{"compound": "Al2Pd", "space_group": "Fm-3m", "system": "+3.6% biaxial strain parallel to (001)", "method": "optB88-vdW", "remark": "without LO-TO splitting", "highest phonon wavenumber at q = 0 (without LO–TO splitting) [cm^-1]": 297}
{"compound": "MoIr4Al3", "space_group": "P4/mmm", "method": "PBEsol", "remark": "without LO-TO splitting", "highest phonon wavenumber at q = 0 (without LO–TO splitting) [cm^-1]": 372}
{"compound": "TaRuAs", "space_group": "F-43m", "method": "PBEsol", "remark": "without LO-TO splitting", "highest phonon wavenumber at q = 0 (without LO–TO splitting) [cm^-1]": 248}
{"compound": "CuInZr", "space_group": "P63mc", "method": "HSE06", "remark": "without LO-TO splitting", "highest phonon wavenumber at q = 0 (without LO–TO splitting) [cm^-1]": 214}
{"compound": "Ca2PdPt", "space_group": "Fm-3m", "method": "PET-OMAD-S (machine-learned potential)", "remark": "without LO-TO splitting", "highest phonon wavenumber at q = 0 (without LO–TO splitting) [cm^-1]": 220}
{"compound": "gamma-InSe", "system": "-3% [1-100] uniaxial strain", "method": "r²SCAN+D3(BJ)", "remark": "without LO-TO splitting", "highest phonon wavenumber at q = 0 (without LO–TO splitting) [cm^-1]": 232, "experiment": "unstrained InSe (gamma (layered), R3m): highest zone-centre phonon 227 cm⁻¹ (Raman)"}
{"compound": "AgBS2", "space_group": "C2/c", "system": "-2% biaxial strain parallel to (001)", "method": "r²SCAN+D3(BJ)", "remark": "doubtful: it relaxed to a cell whose proportions differ from the given one's by over 8%; without LO-TO splitting", "highest phonon wavenumber at q = 0 (without LO–TO splitting) [cm^-1]": 810}
{"compound": "Cd2S3Se2Zn3", "space_group": "Imm2", "system": "+2% biaxial strain parallel to (010)", "method": "PBEsol", "remark": "without LO-TO splitting", "highest phonon wavenumber at q = 0 (without LO–TO splitting) [cm^-1]": 298}
{"compound": "CsF6KPb", "space_group": "P3m1", "system": "-3% biaxial strain parallel to (0001)", "method": "PBEsol", "remark": "without LO-TO splitting", "highest phonon wavenumber at q = 0 (without LO–TO splitting) [cm^-1]": 496}
{"compound": "Y6BiO12", "space_group": "R-3", "system": "-1.5% biaxial strain in the (11-20) plane", "method": "r²SCAN", "remark": "without LO-TO splitting", "highest phonon wavenumber at q = 0 (without LO–TO splitting) [cm^-1]": 649}
{"compound": "Br4Cu2Zn", "space_group": "P-42m", "system": "P = 4.5 GPa", "method": "GFN1-xTB (tight binding)", "remark": "doubtful: it relaxed to a cell whose proportions differ from the given one's by over 8%; without LO-TO splitting", "highest phonon wavenumber at q = 0 (without LO–TO splitting) [cm^-1]": 228}
{"compound": "CuGa3P2Te2", "space_group": "P-4m2", "system": "constrained to the CuGa3P2Se2 lattice", "method": "PBEsol", "remark": "without LO-TO splitting", "highest phonon wavenumber at q = 0 (without LO–TO splitting) [cm^-1]": 388}